Simulation summary

geikielite (TiMgO3) by PET-OMat-S+D3(BJ) (machine-learned potential) => average volume per atom 10 Å³/atom; vs experimental value: volume = 10.25 Å³/atom (diffraction)
GeZr2O6 (C2), [001] axis strained uniaxially by +0.5% by mBJ => average electron effective mass 1.87 m_e
SnGeO2S2 (Cmmm) by PBE (remark: doubtful) => density of states within about 0.2 eV of the Fermi energy 0.129 states/eV per atom
Ga3Al2As4Bi (R3m) by r2SCAN+D4 => formation enthalpy -0.4 eV/atom
delta-SnAu (P6_3/mmc) by PET-MAD-S 1.6 (machine-learned potential) => average volume per atom 23 Å³/atom; vs experimental value: volume = 22.35 Å³/atom (diffraction)
titanium oxide TiO2 (P6_222), biaxial ε_∥ = -2%, (10-10) plane by GFN1-xTB (tight binding) => average electron effective mass 1.97 m_e; vs experimental value: unstrained TiO2 (anatase, I41/amd): electron mass = 1 m_e (approximate)
Bi4NO4Br (C2/m), [010] axis strained uniaxially by -3% by PBE => calculated direct band gap 0.645 eV
ordered Hf0.25Ti0.75Si (Pmma) by PBE (remark: doubtful: it includes the strain energy of another functional's geometry) => formation enthalpy -0.5 eV/atom
ordered In0.5Ga0.5N (P3m1) by PET-OMAD-S (machine-learned potential) => formation enthalpy -0.2 eV/atom
tantalum titanium ruthenium oxide TaTi2RuO8 (Pmmm) by r²SCAN => net magnetization 0.1 Bohr magnetons per atom
Au3RbNI (P3m1) by PBEsol (remark: doubtful) => density of states within about 0.2 eV of the Fermi energy 0.044 states/eV per atom
half-Heusler BiCuMg (F-43m), biaxial ε_∥ = +0.75%, (110) plane by PBEsol => density of states within about 0.2 eV of the Fermi energy 0.199 states/eV per atom, average Fermi velocity 7.645 10⁵ m/s, energy relative to the unstrained structure 0.808 meV/atom, average in-plane stress (tensile positive) 0.829 GPa
Rb-Au compound RbAu (Pm-3m), biaxial ε_∥ = -1.5%, (001) plane by MACE-MPA-0 (machine-learned potential) => energy relative to the unstrained structure 1.190 meV/atom, average in-plane stress (tensile positive) -0.355 GPa
lithium magnesium hydride LiMgH2 (P4/mmm), in the unit cell of LiZnH2 by PBEsol => lowest optical phonon frequency at Γ (imaginary shown as negative) -507.0 1/cm
barium lead oxide BaPbO2 (R-3m) by PBEsol => lowest optical phonon frequency at Γ (imaginary shown as negative) -123.9 1/cm
Mo (P6_3/mmc) by revTPSS => density of states within about 0.2 eV of the Fermi energy 1.284 states/eV per atom, average Fermi velocity 5.200 10⁵ m/s, energy relative to the body-centred cubic (bcc) structure 460.8 meV/atom
bismuth aluminum iron oxide Bi2AlFeO6 (R3), [0001] axis strained uniaxially by -1.5% by HSEsol (remark: not the ground state) => largest single-site spin moment (m_max) 4.184 μ_B
potassium beryllium antimonide KBeSb (P6_3/mmc) by PBEsol => transverse acoustic velocity v_T in polycrystalline form 2.665 km/s, elastic-constant Debye temperature T_D 291.7 K
cesium lutetium titanium oxide CsLuTi2O6 (Amm2) by r²SCAN => harmonic mean of the directional hole effective masses 1.601 m_e
Ba-Al compound BaAl2 (Fd-3m) by vdW-DF-cx => Hill-averaged Poisson ratio 0.209, longitudinal wave velocity of the polycrystalline aggregate 4.595 km/s, transverse acoustic velocity v_T in polycrystalline form 2.786 km/s, elastic-constant Debye temperature T_D 313.7 K
Al4N3P (P-6m2) by PBE+D3(BJ) => formation enthalpy -0.3 eV/atom
hafnium tantalum molybdenum silicide HfTaMoSi6 (P2), biaxial ε_∥ = +2.4%, (100) plane by PBEsol => density of states within about 0.2 eV of the Fermi energy 0.313 states/eV per atom, average in-plane stress (tensile positive) 9.846 GPa
ZnPb2STe2 (P3m1) by PBE => average volume per atom 36 Å³/atom
Ga6InAlSb6As2 (Imm2), [010] axis strained uniaxially by -2.4% by PBE => average volume per atom 29 Å³/atom